Calculated properties

Mg2La2Sb2O (I4/mmm) by DFT-r2SCAN → cell volume per atom 23 A^3/atom
Ag7Ga3 (C2/m) by SevenNet-0 (machine-learned potential) → cell volume per atom 18 A^3/atom
W3ZrSi2 (Fmm2, no. 42) by DFT-PBEsol → cell volume per atom 15 A^3/atom
PtGe (P63/mmc, no. 194) by DFT-HSE06 → cell volume per atom 17 A^3/atom; vs experiment: PtGe (Pnma): volume 16.14 Å³/atom (diffraction)
Pd2Si (P63/mmc, no. 194) by PET-OMAD-S (machine-learned potential) → cell volume per atom 14 A^3/atom; vs experiment: Pd2Si (P-62m): volume 13.94 Å³/atom (diffraction)
Cu6Ni5Mn (Immm, no. 71) by DFT-PBEsol → cell volume per atom 11 A^3/atom
Al4Ir5Hf (P4/mmm, no. 123), +2.25% uniaxial deformation along [001] by DFT-r2SCAN → cell volume per atom 14 A^3/atom
In2Ru8TiSc5 (P2/m, no. 10) by DFT-PBEsol → cell volume per atom 16 A^3/atom
PbMg6Ba2Si2 (Cm, no. 8) by DFT-PBEsol → cell volume per atom 27 A^3/atom
Zr2GaB (R-3m) by PBEsol+SOC → cell volume per atom 17 A^3/atom
W5V3 (Im-3m, no. 229), +2.4% uniaxial deformation along [111] by DFT-PBEsol → cell volume per atom 15 A^3/atom
SnSe (P63mc) by DFT-r2SCAN → cell volume per atom 34 A^3/atom; vs experiment: SnSe (Fm-3m): volume 27.27 Å³/atom (diffraction)
SnCu2 (P63/mmc, no. 194) by DFT-PBEsol → cell volume per atom 15 A^3/atom
C6H14Fe2N4O4Se2 (P-1) by HSE06+D3 → cell volume per atom 11 A^3/atom
GeSi8C (R3m, no. 160) by DFT-PBEsol → cell volume per atom 18 A^3/atom
Hf4O4TeS3 (Amm2) by r2SCAN+D3(BJ) → cell volume per atom 16 A^3/atom
FeCr3V2 (R-3m, no. 166) by DFT-r2SCAN → cell volume per atom 12 A^3/atom
Sn3Nb2SSe9 (P3m1, no. 156), under biaxial strain of +3% in the (0001) plane by rev-vdW-DF2 → cell volume per atom 25 A^3/atom
InRh2Nb2 (I4/mmm, no. 139) by r2SCAN+D3(BJ)-ATM → cell volume per atom 17 A^3/atom
Ga2BN3 (Imm2, no. 44), at p = 5 GPa by MACE-MPA-0 (machine-learned potential) → cell volume per atom 9 A^3/atom
Co2NiSn (P4/mmm) by SevenNet-0 (machine-learned potential) → cell volume per atom 13 A^3/atom
Ta2WS4Se2 (P-6m2, no. 187) by r2SCAN+D3(BJ) → cell volume per atom 20 A^3/atom
IrCaNaH6 (P42/mmc, no. 131) by DFT (LDA) → cell volume per atom 10 A^3/atom
BiSb3As4Te4 (Cm) by vdW-DF2 → cell volume per atom 36 A^3/atom